| Crystal | Space group | System | expt. | Theory | Remark | Result |
|---|---|---|---|---|---|---|
| tetragonal BST50 (BaSrTi2O6) | P4/mmm | - | - | DFT (PBE) | - | volume per atom 12.7 Å^3/atom |
| monoclinic Ge3O2S2Ti3 | C2 | - | - | DFT (PBE) | - | volume per atom 15.7 Å^3/atom |
| trigonal Ge2Sc2Te5 | P-3m1 | +1.6% biaxial strain in the (10-10) plane, other dimensions held | - | HSE06 hybrid DFT | - | computed band gap 1.08 eV |
| hexagonal AlO6Sc2Y | P-6m2 | - | - | HSE06 hybrid DFT | - | computed band gap 5.11 eV |
| cubic K3Sb | Fm-3m | - | - | DFT (PBE) | - | lowest optical-branch frequency at the BZ center (negative for an imaginary mode) 56.87 cm^-1; double refraction (ne − no) 0.000 |
| tetragonal AlC2Nb | P4/mmm | - | - | PET-OMat-S (machine-learned potential) | - | volume per atom 10.8 Å^3/atom |
| tetragonal zirconium dioxide (ZrO2) | P42/nmc | +1% uniaxial strain along [001] | - | DFT (PBEsol) | doubtful | hole conductivity effective mass (directional harmonic mean) 1.221 mₑ |
| Ga3SbS4 | I4/mmm | -4.5% biaxial strain in the (001) plane | - | r²SCAN+D3(BJ) | doubtful | near-Fermi-level density of states (DOS, window half-width ≈ 0.2 eV) 0.305 states/eV per atom |
| titanium nitride (TiN) | - | - | volume 9.49 Å³/atom (diffraction) | DFT-LDA | - | volume per atom 9.1 Å^3/atom |
| marcasite-type ruthenium diarsenide | Pnnm | +0.75% uniaxial strain along [010] | - | DFT (PBE) | without LO-TO splitting | maximum zone-center phonon frequency (no LO-TO splitting) 289 cm^-1 |
| rhombohedral Pb5S2SeTe2 | R3m | - | - | DFT (PBEsol) | - | hole conductivity effective mass (directional harmonic mean) 1.099 mₑ |
| trigonal InN3Sc2 | P-3m1 | +1.2% shear strain between [0001] and [1-100] | - | DFT (PBE) | - | hole conductivity effective mass (directional harmonic mean) 0.413 mₑ; energy difference ΔE with respect to the unstrained lattice 0.583 meV atom⁻¹; shearing stress 1.296 GPa |